Simulation summary

Crystal & Symmetry & Case & Functional & Remark & Computed smallest direct gap [eV] & lab value \\
\hline
Ruddlesden–Popper La$_2$Ag$_2$Ti$_3$O$_{10}$ & - & at 7.5 gigapascals & DFT-LDA & - & 1.806 & - \\
pyrochlore In$_2$Ge$_2$O$_7$ & - & uniaxial [111] strain of +1.2% & DFT (PBE) & - & 1.177 & unstrained In2Ge2O7 (C2/m): band gap 4.43 eV \\
α-Si$_3$N$_4$ & P31c & uniaxial [11$\bar{2}$0] strain of -2.4% & PBE+D3(BJ) & - & 4.732 & unstrained Si3N4 (P31c): optical gap 5.6 eV (powder, diffuse reflectance edge) \\
monoclinic titanium tin oxide Ti$_2$SnO$_6$ & C2 & ε$_{biax}$ = +2% in the (001) plane & GLLB-SC & - & 6.271 & - \\
tetragonal lithium lanthanum molybdenum oxide LiLaMo$_2$O$_8$ & I$\bar{4}$ & at 2 gigapascals & HSE06@PBE & - & 5.285 & - \\
3C-GeC & - & ε$_{biax}$ = -1.5% in the (110) plane & GW (G0W0 from PBEsol) & - & 4.568 & - \\
rorisite (CaFCl) & P4/nmm & ε$_{biax}$ = +3.6% in the (100) plane & GW (G0W0 from PBE) & - & 8.334 & - \\
Pb3ZrTi2O9 & P4/mmm & - & DFT (PBE) & - & 1.635 & - \\
rhombohedral SnSi$_5$C$_6$ & R3 & (0001) biaxial strain, ε$_∥$ = +1.6%, ε$_⊥$ = 0 & HSE06@PBE & - & 3.742 & - \\
orthorhombic tin sulfide SnS & Pnma & (010) biaxial strain, ε$_∥$ = -2.4%, ε$_⊥$ = 0 & revPBE & doubtful: the k-points may have missed a band edge, or a crossing of bands & 0.868 & unstrained SnS (alpha-SnS, orthorhombic Pnma): smallest direct gap 1.3 eV (single crystal, 300 K, spectroscopic ellipsometry) \\
BaTiO3 & Amm2 & +0.75% biaxial strain in the (010) plane & DFT-LDA & - & 2.367 & unstrained BaTiO3 (tetragonal, P4mm): smallest direct gap 3.13 eV (single crystal, 298 K, from k^2 extrapolation, optical absorption edge) \\
monoclinic HfSiO$_4$ & P2 & - & DFT (PBEsol) & - & 4.669 & - \\
trigonal CdSiMoO$_6$ & P312 & uniaxial [1$\bar{1}$00] strain of +1.2% & HSE06@PBE & - & 3.950 & - \\
w-BN & P63mc & +1.5% biaxial strain in the (0001) plane & HSE06@PBE & - & 9.731 & BN (hexagonal (layered), P63/mmc): smallest direct gap 6.42 eV (film, 300 K, photocurrent excitation spectroscopy) \\
diamond-cubic Ge & Fd$\bar{3}$m & - & r2SCAN meta-GGA & - & 0.370 & - \\
trigonal Al$_3$SbAs$_2$ & P3m1 & at the lattice parameters of Ga$_3$SbAs$_2$ & B3PW91 & - & 1.955 & - \\